Computed values

* SrCaFe4Ge4 in Cmmm: DFT-r2SCAN volume per atom 18 A^3/atom
* GaBr2I in C2/m, No. 12: PET-OMAD-S+D3(BJ) (machine-learned potential) volume per atom 33 A^3/atom
* CuRhHfSi2 in I-4m2, No. 119: MACE-MPA-0 (machine-learned potential) volume per atom 15 A^3/atom
* NiCoIr2 in C2/m, No. 12, uniaxially strained by -0.75% along [100]: N12 volume per atom 12 A^3/atom
* Zn3N2 in C2/m: HSEsol volume per atom 11 A^3/atom
* NaCaMgInBr6 in R3: DFT-HSE06 volume per atom 31 A^3/atom
* CsCl-type nickel monoaluminide: mBEEF volume per atom 12 A^3/atom [measured: volume = 11.96 Å³/atom (diffraction)]
* SnSi3Ge4 in Pm: DFT-r2SCAN volume per atom 23 A^3/atom
* Zn4SnSiO8 in F-43m: optB86b-vdW volume per atom 11 A^3/atom
* Y2GaScN4 in Cmmm, No. 65: DFT-PBEsol volume per atom 13 A^3/atom
* Y6InBiO2 in Fm-3m, +0.5% uniaxial strain along [110]: DFT (LDA) volume per atom 21 A^3/atom
* BaSr3Mg2Sb2As2 in Cm: DFT-PBEsol volume per atom 32 A^3/atom
* CuTiHf in P4/nmm, No. 129: r2SCAN+SOC volume per atom 17 A^3/atom
* aluminium monoxide in I4/mmm, No. 139: SevenNet-l3i5 (machine-learned potential) volume per atom 13 A^3/atom
* LiNaSe2 in P-6m2, No. 187: BEEF-vdW volume per atom 24 A^3/atom
* Pd4RuCo3Si4 in I-42m, No. 121: PET-OMat-S (machine-learned potential) volume per atom 13 A^3/atom